Computed values

MgZnO2 in P3m1 was studied in GW (G₀W₀@PBE), where its calculated smallest valence-to-conduction band gap at the same k-point equals 3.091 eV. When MgZnO2 (alloy, P63mc) is measured, the band gap is 4.5 eV (film). YInN₂ in P2₁/m was studied in DFT (LDA) (remark: doubtful: it includes the strain energy of another functional's geometry), where its energy relative to the ordered Cmmm structure equals 1.377 meV/atom. Within DFT-r2SCAN, MoTaN₂ in P6₃/mmc is found to have a density of states within about 0.2 eV of the Fermi energy of 0.321 states/eV per atom. In₂Ga₄As₅Sb in P3m1 (+2% [11-20] uniaxial strain, lateral dimensions fixed) was studied in DFT-PBEsol, where its strain energy equals 3.118 meV/atom and its stress along the uniaxial loading direction (positive for tension) equals 2.043 GPa. zinc metasilicate (ZnSiO₃) in Ibam ([001] axis strained uniaxially by +1.2%) was studied in DFT-PBE, where its direction-averaged hole mass mh (harmonic mean) equals 1.628 mₑ, its strain energy equals 1.118 meV/atom and its stress along the uniaxial loading direction (positive for tension) equals 2.085 GPa. Within DFT-PBEsol, LuTa3O9 in P21/m (-1.5% biaxial strain in the (100) plane) is found to have a calculated band-gap energy of 3.53 eV. 8H-zinc(II) sulfide (-4.5% isotropic strain within the (0001) plane) was studied in HSE06@PBE, where its calculated smallest valence-to-conduction band gap at the same k-point equals 3.330 eV. Experiment gives unstrained ZnS (8H, P63mc) a band gap of 3.83 eV. Within MACE-MPA-0 (machine-learned potential), Cu2ZnGeTe4 in I-4 (+1.6% biaxial strain in the (001) plane, other dimensions held) is found to have a strain energy of 4.237 meV/atom and an average in-plane stress (tensile positive) of 1.446 GPa. Within DFT-PBEsol, YScInN₃ in Imm2 ((001)-plane biaxial strain: -2.4%, cell clamped out of plane) is found to have a mean nearest-neighbour distance of 2.249 angstrom, a minimum distance from Y to its nearest neighbors of 2.291 angstrom and a first-shell Y bond distance (max.) of 2.344 angstrom. Within DFT-PBE, vacancy-ordered double perovskite rubidium hexachlorotellurate (-1.2% isotropic strain within the (001) plane) is found to have a minimum optical phonon frequency ω_min at the Γ point (imaginary modes negative) of -27.59 cm-1, a mean clamped-ion dielectric constant of 3.134, a n_avg (long-wavelength limit, mean over directions) of 1.770 and an optical birefringence (extraordinary minus ordinary) of -0.001. As measured, unstrained Rb2TeCl6 (Fm-3m) has a refractive index of 1.867 (powder, at 589 nm, grain immersion in white light). Rb₃MgMn₂F₉ in P6₃/mmc was studied in DFT-r2SCAN, where its magnetic moment per atom equals 0.00 Bohr magnetons per atom. Ni₃Sn₄ in C2/m ([010] axis strained uniaxially by +0.5%) was studied in DFT-PBE, where its unit cell dimension a equals 12.29 angstrom, its length of lattice vector b equals 4.119 angstrom, its c equals 5.264 angstrom, its D_calc equals 8.402 g cm⁻³, its mean nearest-neighbour distance equals 2.613 angstrom and its minimum distance from Ni to its nearest neighbors equals 2.556 angstrom. In experiments on Ni3Sn4 (C2/m), a = 12.214, b = 4.06, c = 5.219 Å (diffraction, on the paper's own axes). In experiments on unstrained Ni3Sn4 (C2/m), the density is 8.65 g/cm³ (298 K). NaPCrO₄ in R-3 was studied in PBE+U, where its unit cell dimension a equals 5.012 angstrom and its c equals 26.15 angstrom. Ti₂NbN₃ in P-3m1 (+1.6% isotropic strain within the (0001) plane) was studied in PET-OMat-S (machine-learned potential), where its strain energy equals 5.473 meV/atom and its average in-plane stress (tensile positive) equals 5.315 GPa. spinel CdAl2S4 in Fd-3m was studied in PBEsol+D3, where its direction-averaged hole mass mh (harmonic mean) equals 0.624 mₑ. Within DFT-PBE, LiCrPBr in P3m1 (+4.5% isotropic strain within the (0001) plane) is found to have a calculated band-gap energy of 0.33 eV. CoIr₃Ni₂Si₃ in I-4m2 was studied in DFT (LDA) (remark: doubtful: it includes the strain energy of another functional's geometry), where its formation energy equals -0.02 eV/atom. SnSi3Ge4 in Cm (+1.6% biaxial strain in the (001) plane) was studied in DFT (LDA), where its cell volume per atom equals 22.6 Å^3/atom. WSTe in P-6m2 ([11-20] axis strained uniaxially by +1.2%) was studied in DFT (LDA) (remark: doubtful: it includes the strain energy of another functional's geometry), where its strain energy equals 2.846 meV/atom. CSi₃ in R3m was studied in DFT-r2SCAN, where its density of states within about 0.2 eV of the Fermi energy equals 0.160 states/eV per atom and its average electron speed at the Fermi level equals 6.670 10⁵ m/s. Within PBE+rVV10L, VZr in Pm-3m ([001] axis strained uniaxially by -1.2%) is found to have a cell volume per atom of 18.8 Å^3/atom. Within DFT (LDA), NbWMo2Se8 in P-6m2 (-0.75% uniaxial strain along [1-100]) is found to have a density of states within about 0.4 eV of the Fermi energy of 0.234 states/eV per atom. Within DFT-HSE06, a sheet of TiVO4 (+1.5% uniaxial strain in its plane, at right angles to a shortest lattice vector) is found to have a maximum local spin moment of 0.965 Bohr magnetons. Within optB88-vdW, BiYO₂Te in I4mm is found to have a calculated smallest valence-to-conduction band gap at the same k-point of 1.642 eV. Within optB88-vdW, GaAlP2 in P3m1 is found to have a direction-averaged hole mass mh (harmonic mean) of 0.306 mₑ. L12 Cu3Ag in Pm-3m (+1% biaxial strain in the (001) plane) was studied in TPSS (remark: doubtful), where its average electron speed at the Fermi level equals 8.641 10⁵ m/s. Within DFT-r2SCAN, cubic zirconium oxysulfide is found to have a calculated band-gap energy of 2.84 eV. ordered MoS₀.₅Se₁.₅ in P3m1 was studied in HSE06@PBE, where its calculated band-gap energy equals 1.11 eV. Within PBE+D3(BJ), CdPTe₃ in C2/m is found to have a unit cell dimension a of 6.980 angstrom, a length of lattice vector b of 12.10 angstrom, a c of 7.432 angstrom, a D_calc of 5.841 g cm⁻³, a mean nearest-neighbour distance of 2.534 angstrom and a β (conventional cell) of 107.6 °. Within SevenNet-l3i5+D3(BJ) (machine-learned potential), ordered Mg₀.₅Cd₀.₅HfO₃ in R3 is found to have a formation energy of -2.91 eV/atom. Within DFT-PBEsol, RuFe in Pm-3m (remark: doubtful: it includes the strain energy of another functional's geometry) is found to have a formation energy of 0.23 eV/atom. Within DFT (LDA), SrCaPb2O6 in I-42m is found to have a minimum optical phonon frequency ω_min at the Γ point (imaginary modes negative) of -180.5 cm-1.